Calculated properties

Compound & Symmetry & Case & Method & Remark & Result & measured \\
\hline
KEuPdO3 & C2/m & (100) surface, 12.6 Å film & HSE06 & - & largest spin moment on one atom 6.020 μB & - \\
M'-LuTaO$_{4}$ & P2/c, #13 & point defect Nb$_{\mathrm{Lu}}$, 1/4 substitution & PBEsol & doubtful: it relaxed to a cell whose proportions differ from the given one's by over 8% & net spin moment of the cell 1.999 μB; largest spin moment on one atom 1.213 μB & - \\
Cs$_{2}$TaF$_{2}$Br$_{4}$ (1 1 0) & C2/m, #12 & thickness t = 12.2 Å & r2SCAN+rVV10+SOC & - & work function 3.48 eV & - \\
Zr$_{3}$Ni$_{4}$Ge$_{2}$Si$_{2}$ & Immm, #71 & - & PBEsol & - & bulk modulus 177 GPa & - \\
Mg3BN3 & P63/mmc & Se substituting for B, 1 in 8 & r2SCAN+rVV10 & - & net spin moment of the cell 1 μB; largest spin moment on one atom 0.191 μB & - \\
BaCuSn & P6$_{3}$/mmc, #194 & point defect V$_{\mathrm{Ba}}^{0}$, 24-site supercell & r2SCAN & - & mean outward shift of the defect site's first shell of neighbours 0.020 Å; largest shift of a host atom 0.103 Å & - \\
SnI$_{2}$O$_{6}$F$_{2}$ & P2$_{1}$, #4 & 2D form, 1 layer thick & r2SCAN+D3(BJ) & - & ionization potential 7.65 eV & - \\
Y$_{3}$Ru$_{4}$Sb & C2/m, #12 & - & PET-OMat-S (machine-learned potential) & - & volume 18.8 Å³ per atom & - \\
Co$_{4}$NiCu$_{3}$ & R-3m, #166 & - & PBEsol & - & lattice constant a 4.951 Å; lattice constant c 12.13 Å & - \\
Na$_{3}$GaI$_{4}$ & I4/mmm, #139 & point defect V$_{\mathrm{Na}}^{0}$ (site 1 of 2), 32-site supercell & r2SCAN & doubtful: the moment doesn't fit the electron count, so bands are partly filled on this k-mesh & net spin moment of the cell 0.555 μB; largest spin moment on one atom 0.054 μB & - \\
CsC$_{2}$N$_{5}$ & C2/c, #15 & point defect Ge$_{\mathrm{C}}$ (2-fold site), 1/8 substitution & AM05 & doubtful: it includes the strain energy of another functional's geometry & substitution energy 2.74 eV & - \\
WTi$_{2}$O$_{6}$ & C222, #21 & point defect Nb$_{\mathrm{W}}$, 1/4 substitution & HSE12s & - & net spin moment of the cell 7 μB; largest spin moment on one atom 0.690 μB & - \\
Rb$_{2}$CuF$_{5}$ & P4/mmm, #123 & - & optPBE-vdW & - & largest spin moment on one atom 0.898 μB & - \\
MgLa$_{2}$SiO$_{6}$ & R-3, #148 & point defect Ga$_{\mathrm{Si}}$, 1/4 substitution & PBEsol+D3 & doubtful: the moment doesn't fit the electron count, so bands are partly filled on this k-mesh & net spin moment of the cell 0.879 μB; largest spin moment on one atom 0.041 μB & - \\
Mg$_{3}$Y$_{3}$AgCuZn & P-6, #174 & point defect Zn$_{\mathrm{i}}^{0}$, 27-atom supercell, elemental reference states & MACE-MPA-0 (machine-learned potential) & doubtful: a label or description may not fit the structure that was computed & formation energy 0.65 eV & - \\
HfPt9Sn2 & P4/mmm & neutral Pt vacancy (site 3 of 4), 24-atom cell & r2SCAN+rVV10+SOC & doubtful: the average over energy may be far from the value at the Fermi level itself, and can even change the other way & density of states within about 0.4 eV of the Fermi level 0.329 states/eV per atom & - \\
Sr2Ni4GeSi & P-3m1 & (10-10) surface, 7.0 Å film & WC & doubtful: it includes the strain energy of another functional's geometry & surface energy 1.76 J/m² & - \\
Cu2SnS3 & Cmc21 & (100) surface, 11.4 Å film & HSEsol & - & electron affinity 4.41 eV & - \\
ThAu$_{2}$Si$_{2}$ (1 0 0) & I4/mmm, #139 & thickness t = 4.3 Å & HSE06 & - & calculated band gap 0.00 eV & - \\
Ca$_{3}$Sb$_{2}$P & P6$_{3}$, #173 & - & r2SCAN+D4 & - & reflectance at 589 nm 34.38 %; refractive index at 589 nm 3.750; extinction coefficient at 589 nm 0.543; refractive index at 193 nm 1.587; extinction coefficient at 193 nm 1.690 & - \\
Ti$_{6}$Nb$_{3}$Fe$_{2}$Co & Cmmm, #65 & - & PET-OMat-S (machine-learned potential) & - & shear modulus (Hill average) 49.89 GPa; Young's modulus (Hill average) 134.6 GPa; highest zone-centre vibration of the computed cell 278.7 cm⁻¹; energy of mixing from Ti2NbCo and Ti2NbFe in the P4/mmm structure 3.762 meV/atom; Poisson's ratio (Hill average) 0.349; longitudinal speed of sound in a polycrystal 5.691 km/s & - \\
MnGeS$_{4}$ & C2/m, #12 & 2D form, 1 layer thick & rVV10 & - & net magnetic moment 0.47 μB per atom & - \\
NbSi$_{7}$C$_{8}$ & P-4m2, #115 & - & HSE06 & - & density of states within about 0.4 eV of the Fermi level 0.221 states/eV per atom & - \\
TiNb5C2N4 & P1 & O substituting for C (next to 6 Nb), 1 in 8 & HSE06 & doubtful: it includes the strain energy of another functional's geometry & substitution energy -2.44 eV & - \\
AgInGeS4 & I-4 & Hg substituting for In, 1 in 5 & HSE06 & - & calculated widest gap near the Fermi level 2.546 eV; calculated gap between filled and empty levels 0.000 eV & - \\
MgScNi & P31m, #157 & point defect Cu$_{\mathrm{Ni}}$ (9-fold site), 1/9 substitution & HSE06 & - & substitution energy 0.33 eV & - \\
Hf2Zr2V3Fe3W2 & R3m & - & PBEsol & - & formation energy -0.15 eV per atom & - \\
LaPdAuAg & R3m & - & LDA & - & density of states within about 0.2 eV of the Fermi level 0.406 states/eV per atom; mean Fermi velocity 5.473 10⁵ m/s & - \\
L21 Co$_{2}$FeAl & - & - & LDA & - & density of states within about 0.4 eV of the Fermi level 0.673 states/eV per atom; spin polarisation near the Fermi level -33.15 %; largest spin moment on one atom 2.624 μB & CoFe0.5Al0.5 (Pm-3m): ordered moment = 2.68 μB (film, 10 nm, for Fe, 300 K, XMCD sum rules) \\
MoNi7 & P-6m2 & neutral Ni vacancy (site 1 of 3), 24-atom cell & r2SCAN & - & mean outward shift of the defect site's first shell of neighbours -0.018 Å; largest shift of a host atom 0.026 Å & - \\
Sc$_{4}$Co$_{6}$InGa & P-3m1, #164 & - & PET-OMat-S (machine-learned potential) & - & formation energy -0.34 eV per atom & - \\
PdSe$_{2}$ & Pa-3, #205 & point defect Li$_{\mathrm{Pd}}$, 1/8 substitution & r2SCAN+rVV10 & - & density of states within about 0.4 eV of the Fermi level 0.525 states/eV per atom & - \\